Computed values

We ran r2SCAN+D3(BJ) on SrBi2O4 (No. 12) (+1.5% (100) biaxial strain) and found that its mean atomic volume is 18.3 Å^3/atom.
We ran mBEEF on RuCo3Al4 (P4/mmm) and found that its mean atomic volume is 11.7 Å^3/atom.
We ran HISS on monoclinic copper germanium sulfide and found that its mean atomic volume is 18.4 Å^3/atom.
When MgMn3SeTe3 (No. 5) is calculated with optPBE-vdW, the mean atomic volume is 30.1 Å^3/atom.
When In4Ga2As3Sb3 (No. 156) (uniaxial strain ε = -0.5% along [1-100]) is calculated with DFT (r2SCAN), the mean atomic volume is 29.8 Å^3/atom.
We ran r2SCAN+D3(BJ) on MoPd3Zn2 (No. 123) and found that its mean atomic volume is 14.0 Å^3/atom.
When copper zinc silicon sulfide (No. 7) (+1.2% (100) biaxial strain) is calculated with DFT (r2SCAN), the mean atomic volume is 18.2 Å^3/atom. In the lab, unstrained Cu2ZnSiS4 (Pmn21) shows a volume of 18.26 Å³/atom (296 K, diffraction).
When FrKAg2Te2 (No. 164) is calculated with DFT-PBEsol, the mean atomic volume is 33.9 Å^3/atom.